{"compound": "Na3Ag3P2", "space_group": "R-3m", "method": "r2SCAN", "in-plane (ab) electron effective mass [m₀]": 0.16, "conduction-band effective mass along c [m₀]": 1.3}
{"compound": "BaErAgTe3", "space_group": "Cmcm", "method": "r2SCAN+rVV10", "conduction-band effective mass along a [m₀]": 0.30, "electron effective mass along the b axis [m₀]": 0.93, "conduction-band effective mass along c [m₀]": 0.96}
{"compound": "SrZn2N2", "space_group": "C2/m", "method": "r2SCAN", "effective electron mass at 17° to the [10−1] direction [m₀]": 0.14, "electron effective mass along the b axis [m₀]": 0.15, "effective electron mass at 17° to the [101] direction [m₀]": 0.17}
{"compound": "Na2Lu3(TeO3)4I3", "space_group": "P2/c", "method": "r2SCAN", "electron effective mass at 7° from the normal to the ab plane [m₀]": 0.89, "electron effective mass at 7° from the a axis [m₀]": 1.4, "electron effective mass along the b axis [m₀]": 6.3}
{"compound": "CsAgBaCl4", "space_group": "P21/m", "method": "r2SCAN+rVV10", "me* (7° from a*) [m₀]": 0.52, "electron mass transverse to that direction [m₀]": 0.48}
{"compound": "Ca3ZnO4", "space_group": "Cmmm", "method": "r2SCAN", "conduction-band effective mass along c [m₀]": 0.37, "conduction-band effective mass along a [m₀]": 0.38, "electron effective mass along the b axis [m₀]": 0.39}
{"compound": "CaCO3", "space_group": "P-1", "method": "r2SCAN", "electron effective mass at 29° from the normal to the ab plane [m₀]": 1.4, "electron effective mass at 34° from the a axis [m₀]": 1.6, "effective mass of electrons at an angle of 39° to the crystallographic b axis [m₀]": 2.2}
{"compound": "Li2AgRhF8", "space_group": "Cmmm", "method": "r2SCAN", "conduction-band effective mass along a [m₀]": 25, "electron effective mass along the b axis [m₀]": 25}
{"compound": "ErPS", "space_group": "Pnma", "method": "r2SCAN", "conduction-band effective mass along a [m₀]": 0.12, "electron effective mass along the b axis [m₀]": 0.47, "conduction-band effective mass along c [m₀]": 22}
{"compound": "InTiF5", "space_group": "Immm", "method": "r2SCAN+U", "conduction-band effective mass along a [m₀]": 1.8, "electron effective mass along the b axis [m₀]": 37}
{"compound": "Ba2In(OH)7", "space_group": "C2/c", "method": "r2SCAN", "electron effective mass at 20° from the normal to the ab plane [m₀]": 0.43, "electron effective mass along the b axis [m₀]": 0.44, "electron effective mass at 20° from the a axis [m₀]": 0.46}
{"compound": "Mg(HSeO3)2", "space_group": "P21/c", "method": "r2SCAN", "me* (7° from a*) [m₀]": 1.3, "electron effective mass along the b axis [m₀]": 2.2, "electron m* at 7° relative to the c axis [m₀]": 3.4}
{"compound": "RbMgAuTe2", "space_group": "Cmme", "method": "r2SCAN+rVV10", "electron effective mass along the b axis [m₀]": 0.39, "conduction-band effective mass along a [m₀]": 0.43, "conduction-band effective mass along c [m₀]": 0.46}
{"compound": "Cr2S2ICl", "space_group": "Pmm2", "method": "r2SCAN+rVV10", "electron effective mass along the b axis [m₀]": 0.22, "conduction-band effective mass along a [m₀]": 15, "conduction-band effective mass along c [m₀]": 48}
{"compound": "Bi17W3O34", "space_group": "P1", "method": "r2SCAN+U", "me* (11° from a*) [m₀]": 2.6, "effective electron mass at 12° to the [011] direction [m₀]": 4.7, "effective electron mass at 12° to the [01−1] direction [m₀]": 17}
{"compound": "delafossite CuAlO2", "space_group": "R-3m", "method": "r2SCAN", "in-plane (ab) electron effective mass [m₀]": 1.4, "conduction-band effective mass along c [m₀]": 0.40}
{"compound": "PaSnSe3", "space_group": "P21/m", "method": "r2SCAN+rVV10", "electron effective mass along the b axis [m₀]": 0.30, "conduction-band effective mass along the bc-plane normal [m₀]": 0.73, "conduction-band effective mass along c [m₀]": 4.3}
{"compound": "Bi2Se3", "space_group": "P-3m1", "method": "r2SCAN+rVV10", "in-plane (ab) electron effective mass [m₀]": 0.13, "conduction-band effective mass along c [m₀]": 1.1, "observed": "Bi2Se3 (R-3m): electron mass = 0.25 m_e (9e+19 carriers per cm³, along c, high carrier concentration, nonparabolic band, Shubnikov-de Haas); Bi2Se3 (rhombohedral tetradymite type, R-3m): electron mass = 0.19 m_e (in the basal plane, ARPES)"}
{"compound": "Ba3SrP2N6", "space_group": "P-3m1", "method": "r2SCAN", "in-plane (ab) electron effective mass [m₀]": 0.75, "conduction-band effective mass along c [m₀]": 0.25}
{"compound": "C12H14O3", "space_group": "P-1", "method": "r2SCAN+rVV10", "effective mass of electrons at an angle of 6° to the crystallographic b axis [m₀]": 2.8, "effective electron mass at 13° to the [101] direction [m₀]": 21, "effective electron mass at 18° to the [10−1] direction [m₀]": 29}
{"compound": "Cs2Sr2BiAs", "space_group": "P4mm", "method": "r2SCAN+rVV10", "in-plane (ab) electron effective mass [m₀]": 0.21, "conduction-band effective mass along c [m₀]": 0.26}
{"compound": "CsTl2MgCl5", "space_group": "Immm", "method": "r2SCAN+rVV10", "conduction-band effective mass along c [m₀]": 0.56, "conduction-band effective mass along a [m₀]": 0.97, "electron effective mass along the b axis [m₀]": 3.8}
{"compound": "LaAgSnTe3", "space_group": "P21/m", "method": "r2SCAN+rVV10", "effective electron mass at 10° to the [10−1] direction [m₀]": 1.4, "electron mass transverse to that direction [m₀]": 0.52}
{"compound": "K2Np3O8(TeO3)2", "space_group": "P-1", "method": "r2SCAN", "effective electron mass at 20° to the [1−1−1] direction [m₀]": 7.5, "effective electron mass at 4° to the [111] direction [m₀]": 22}
{"compound": "C8H21Cl2NOPdS2", "space_group": "P-1", "method": "r2SCAN+rVV10", "effective electron mass at 12° to the [011] direction [m₀]": 17, "effective electron mass at 4° to the [01−1] direction [m₀]": 40}
{"compound": "CdIn2SnBr6", "space_group": "P4mm", "method": "r2SCAN+rVV10", "in-plane (ab) electron effective mass [m₀]": 0.23, "conduction-band effective mass along c [m₀]": 1.5}
{"compound": "K2SrZn2O4", "space_group": "C2/m", "method": "r2SCAN", "electron effective mass at 21° from the normal to the ab plane [m₀]": 0.33, "me* along [10−1] [m₀]": 0.52, "electron effective mass along the b axis [m₀]": 0.53}
{"compound": "K3TmSi2O7", "space_group": "P63/mcm", "method": "r2SCAN", "in-plane (ab) electron effective mass [m₀]": 0.61, "conduction-band effective mass along c [m₀]": 0.51}
{"compound": "CaTiO3", "space_group": "Cmcm", "method": "r2SCAN", "conduction-band effective mass along c [m₀]": 0.54, "electron effective mass along the b axis [m₀]": 0.63, "conduction-band effective mass along a [m₀]": 3.0}
{"compound": "Cs3La2NpSe6", "space_group": "C2/m", "method": "r2SCAN+rVV10", "me* (7° from a*) [m₀]": 0.56, "electron effective mass along the b axis [m₀]": 0.57, "electron m* at 7° relative to the c axis [m₀]": 0.64}
{"compound": "NaZnVO4", "space_group": "I-4", "method": "r2SCAN", "in-plane (ab) electron effective mass [m₀]": 2.0, "conduction-band effective mass along c [m₀]": 1.8}
{"compound": "corundum-type In2O3", "space_group": "R-3c", "method": "r2SCAN", "in-plane (ab) electron effective mass [m₀]": 0.20, "conduction-band effective mass along c [m₀]": 0.20, "observed": "In2O3 (Ia-3): electron mass = 0.3 m_e (crystalline)"}